DFT results

[PBEsol] TiWCuAl (F-43m): ρ = 9.276 g/cm3, avg. NN distance r_NN = 2.656 Å, unit-cell edge length a = 6.134 Å, ⟨d_NN⟩ (Cu site, 8-fold coordination) = 2.656 Å
[PBEsol] W2Nb (P-3m1): ρ = 15.76 g/cm3, avg. NN distance r_NN = 2.756 Å, unit-cell edge length a = 4.508 Å, cell parameter along the c axis = 2.758 Å, ⟨d_NN⟩ (Nb site, 8-fold coordination) = 2.762 Å
[PBEsol] CsCl-type CoAl: ρ = 6.344 g/cm3, avg. NN distance r_NN = 2.444 Å, unit-cell edge length a = 2.823 Å, ⟨d_NN⟩ (Co site, 12-fold coordination) = 2.570 Å [observed: density 6.04 g/cm³ (cubic, theoretical density), a = 2.86 Å (CsCl type)]
[PBEsol] BaMg₂Sb₂ (#164): ρ = 4.507 g/cm3, avg. NN distance r_NN = 3.008 Å, unit-cell edge length a = 4.761 Å, cell parameter along the c axis = 8.060 Å, ⟨d_NN⟩ (Sb site, 4-fold coordination) = 2.893 Å [observed: density 4.47 g/cm³ (Al2CaSi2 type, X-ray density), a = 4.768, c = 8.129 Å (polycrystal, powder X-ray diffraction)]
[PBEsol] tetragonal SrMoO₄: ρ = 4.755 g/cm3, avg. NN distance r_NN = 1.908 Å, unit-cell edge length a = 5.390 Å, cell parameter along the c axis = 11.90 Å, ⟨d_NN⟩ (Sr site, 8-fold coordination) = 2.579 Å [observed: density 4.662 g/cm³ (scheelite), a = 5.411, c = 12.056 Å (diffraction)]
[rev-vdW-DF2] BAs (#187): ρ = 3.837 g/cm3, avg. NN distance r_NN = 1.958 Å, unit-cell edge length a = 3.392 Å, ⟨d_NN⟩ (As site, 3-fold coordination) = 1.958 Å [observed: BAs (F-43m): density 5.22 g/cm³]
[PBEsol] CoRuAl2 (P4/mmm), 1 + 1 superlattice: ρ = 7.225 g/cm3, avg. NN distance r_NN = 2.505 Å, unit-cell edge length a = 2.913 Å, cell parameter along the c axis = 5.793 Å, avg. distance from Ru to its 8 NNs = 2.545 Å, avg. distance from Co to its 8 NNs = 2.492 Å
[PBEsol] rock-salt TiC (#225): ρ = 5.026 g/cm3, avg. NN distance r_NN = 2.147 Å, unit-cell edge length a = 4.293 Å, ⟨d_NN⟩ (Ti site, 6-fold coordination) = 2.147 Å [observed: density 4.93 g/cm³ (face-centred cubic, 298 K), a = 4.324 Å (X-ray diffraction)]
[PBEsol] ScYN₂ (#160): ρ = 4.197 g/cm3, avg. NN distance r_NN = 2.131 Å, unit-cell edge length a = 3.563 Å, cell parameter along the c axis = 17.47 Å, ⟨d_NN⟩ (Y site, 4-fold coordination) = 2.230 Å
[PBEsol] CuAl (#156): ρ = 5.580 g/cm3, avg. NN distance r_NN = 2.533 Å, unit-cell edge length a = 2.744 Å, cell parameter along the c axis = 8.261 Å, ⟨d_NN⟩ (Cu site, 12-fold coordination) = 2.638 Å [observed: CuAl (η, C2/m): density 5.31 g/cm³]
[PBEsol] Mg2Si (Fm-3m), -0.75% uniaxial strain along [110]: ρ = 2.027 g/cm3, avg. NN distance r_NN = 2.726 Å, shortest Mg–neighbor distance in the first coordination shell = 2.726 Å, longest Mg–neighbour distance in the first coordination sphere = 2.739 Å, avg. transverse strain ε_T = 0.134 % [observed: unstrained Mg2Si (fluorite, Fm-3m): density 1.94 g/cm³ (293 K)]
[PBEsol] 2H-AlP: ρ = 2.351 g/cm3, avg. NN distance r_NN = 2.367 Å, unit-cell edge length a = 3.862 Å, cell parameter along the c axis = 6.340 Å, ⟨d_NN⟩ (P site, 4-fold coordination) = 2.369 Å [observed: AlP (cubic, F-43m): density 2.4 g/cm³ (300 K)]